DFT (PBE) run on hexagonal NaGa3Al in P6/mmm, No. 191 finished: mean atomic volume = 20.3 Å³/atom
r2SCAN+D3(BJ) run on tetragonal strontium magnesium molybdate, +1.2% uniaxial strain along [100] finished: mean atomic volume = 12.2 Å³/atom; vs measured: unstrained Sr2MgMoO6 (P-1): volume 12.27 Å³/atom (diffraction)
DFT (PBEsol) run on TaNbCN in P3m1, +0.75% uniaxial strain along [0001] finished: unit-cell parameter a = 3.222 Å, cell parameter along the c axis = 5.921 Å, ρ = 9.357 g/cm3, average nearest-neighbor distance = 2.034 Å, shortest C nearest-neighbour distance = 2.031 Å, distance from C to its farthest first-shell neighbor = 2.079 Å
DFT (PBEsol) run on Ba3SrMo4O16 in P1, -0.75% biaxial strain in the (010) plane (remark: doubtful) finished: electron band mass = 2.47 m_e
DFT (PBEsol) run on MgTiGeO5 in Amm2 (remark: doubtful) finished: directional harmonic mean hole mass ⟨1/mh*⟩⁻¹ = 1.081 m_e
DFT (LDA) run on trigonal InAl2BP4 in P3m1, No. 156 (remark: doubtful: the gap is so narrow that the bands may be crossed or inverted) finished: calculated direct band gap = 0.127 eV
DFT (PBEsol) run on rhombohedral LiSn2As2 in R-3m, No. 166 finished: calculated band-gap energy = 0.00 eV
PET-OMAD-S (machine-learned potential) run on wurtzite magnesium sulphide in P6_3mc, No. 186 finished: c44 = 16.53 GPa
DFT (PBEsol) run on ScGaO3 in P63/mmc, -1% uniaxial strain along [0001] finished: strain energy per atom = 0.692 meV/atom, uniaxial normal stress (compression negative) = -1.857 GPa
DFT (PBE) run on cubic Cs2PbF6 in Fm-3m, No. 225, at 2 GPa (remark: doubtful) finished: directional harmonic mean hole mass ⟨1/mh*⟩⁻¹ = 5.675 m_e
DFT (PBE) run on Li2Ca2SbAs in Pmm2, +2.4% uniaxial strain along [100] finished: density of states N(E) averaged over approximately EF ± 0.2 eV = 0.126 states/eV per atom, strain energy per atom = 2.373 meV/atom, uniaxial normal stress (compression negative) = 1.576 GPa
DFT (PBE) run on monoclinic Sc2CoMoO6 in C2/m, No. 12 (remark: doubtful) finished: enthalpy of formation = -2.30 eV per atom
PET-OMat-S (machine-learned potential) run on Sr2VPtO6 in P4/mmm (remark: without LO-TO splitting) finished: highest Γ-point phonon frequency = 759 cm⁻¹
DFT (PBE) run on cubic Mn6Ni4Zn3 in I-43m, No. 217 finished: highest spin magnetic moment among all atomic sites = 3.430 μB
PET-OMat-S (machine-learned potential) run on rhombohedral TaNb5N6 in R32, No. 155, at 9 GPa finished: mean atomic volume = 10.8 Å³/atom
DFT (LDA) run on trigonal ZnIn6SiN8 in P3m1, No. 156 (remark: doubtful: it includes the strain energy of another functional's geometry) finished: enthalpy of formation = -0.49 eV per atom